DyGa3 (111) in Pm-3m, no. 221; RPBE (remark: on (111), next to Dy and Ga); final-state energy E_FS for N2 dissociation (adjacent fragments, RPBE) 0.07 eV
PbIn2S4 in Pnma, no. 62; HSE06 with spin-orbit coupling; difference between the direct and fundamental band gaps (HSE06+SOC) 0.36 eV; HSE06 band gap reduction due to spin-orbit coupling 0.15 eV
Ag2CdSnTe4 in I-42m, interstitial H; a hydrogen-like model (on r2SCAN's band mass) (remark: a hydrogen-like estimate); HSE06 donor charge transition level below the conduction band minimum 0.01 eV; deepest defect transition level measured from the nearer of the VBM and CBM (HSE06) 0.01 eV
Fe8Co2Ga (110) in C2/m, no. 12; r2SCAN; E_vac − E_F 3.84 eV
CaV5O7 in P21, no. 4; r2SCAN+U; ΔH_f -2.48 eV atom⁻¹
CuNb3O8 in C2/m, no. 12; HSE06; calculated smallest direct band-gap energy E_g,dir 1.76 eV; calculated SOC-corrected band gap 1.74 eV [measured: CuNb3O8 (P21/c): smallest direct gap = 1.45 eV (powder, optical absorption edge), band gap = 1.3 eV (300 K)]
Sc3RhO6 in R-3; r2SCAN; energy of the self-trapped hole level above the valence band maximum 1.03 eV; E_ST(h⁺) 0.42 eV
W5MnB18 in P3m1; r2SCAN; total magnetic moment per atom 0.00 μB per atom
AgZnGaTe3 (010) in Cm, no. 8; band alignment in G0W0 (on r2SCAN's bands); G0W0 electron affinity of the most stable surface 4.45 eV
Cs3AuGe4 in Pmmn; r2SCAN; total magnetic moment per atom 0.00 μB per atom
CdZr(AsO4)2 (100) in I-4m2, no. 119; band alignment (HSE06, as a correction to r2SCAN+rVV10); minimum band offset relative to silicon (HSE06) 0.69 eV; HSE06 hole injection barrier from silicon at the most stable surface 3.39 eV; HSE06 electron injection barrier from silicon at the most stable face 0.69 eV
Ag8CuCd3Sn4Se12S4 in Cm, no. 8; r2SCAN+rVV10; ΔH_f -0.35 eV atom⁻¹
Ba4PtSn11O16 in Pm, no. 6; r2SCAN; average volume per atom 19.7 Å³/atom
Si2Se in Cmcm; PBEsol; crystallographic density D_x 3.29 g/cm^3; decomposition energy (negative if stable) 54 meV per atom; total density of states (TDOS) at E_F 0.05 per eV per atom
CuPt-ordered Ga2AsP; r2SCAN+rVV10; crystallographic density D_x 4.79 g/cm^3; decomposition energy (negative if stable) 10 meV per atom; E_coh per atom 3.64 eV atom⁻¹
lautite (CuAsS), (301) surface plane; the study of adsorption in HSE06 (starting from r2SCAN's structures); S adsorption energy (HSE06) 0.26 eV
K2MgGeTe4 in I-42m, (110) surface; r2SCAN+rVV10 (remark: about 2.2 eV more on a face of like energy); semi-local DFT electron affinity (EA) 2.67 eV; ionization potential (semilocal DFT) 3.47 eV
K2HgGeTe4 in I-42m, no. 121; the study of doping limits (r2SCAN, against HSE06's band edges); n-type Fermi-level pinning position below the conduction band edge -0.22 eV
YIr3Ga2 (10-11) in P6/mmm, no. 191; r2SCAN; surface formation energy 1.84 J/m^2
NaCl-type MgC; r2SCAN; crystallographic density D_x 2.43 g/cm^3; E_coh per atom 3.39 eV atom⁻¹; total density of states (TDOS) at E_F 0.395 per eV per atom
HfNiSi (101) in Pnma, no. 62, ISPIN = 1; r2SCAN; E_vac − E_F 3.79 eV
Sc4GeS2 in R-3m; r2SCAN; ΔH_f -1.41 eV atom⁻¹
ScVB4 (10-12) in P6/mmm, no. 191; r2SCAN; surface formation energy 2.79 J/m^2
Heusler Co2FeGa (110); RPBE (remark: on (110), next to Co, Fe and Ga); final-state energy E_FS for N2 dissociation (adjacent fragments, RPBE) 0.25 eV
La2C2Se in C2/c, no. 15; PBEsol; ΔH_f -0.93 eV atom⁻¹
tetragonal perovskite BaTiO3; r2SCAN; ΔH_f -3.42 eV atom⁻¹ [measured: formation enthalpy = -1659.8 kJ/mol (298 K)]
CdSnSbAs in Cc, no. 9; HSE06+D3; ΔH_f -0.06 eV atom⁻¹
ScBC (010) in Cmcm, no. 63, sites: 2; RPA, on RPBE's structures; adsorption energy of CO in the random phase approximation -1.30 eV
MoPt2-type WPt2; r2SCAN; ΔH_f -0.35 eV atom⁻¹
Cd2Sn2Sb3As in C2, no. 5; the study of doping limits (r2SCAN+rVV10, against HSE06's band edges); n-type Fermi-level pinning position below the conduction band edge -0.50 eV; p-type dopability limit above the valence band edge -0.15 eV
BaGdO3 in R-3c, no. 167; HSE06 (remark: the magnetic order is undecided); total magnetic moment per atom 1.20 μB per atom
TiWRe2 in Fm-3m, no. 225; r2SCAN; total magnetic moment per atom 0.00 μB per atom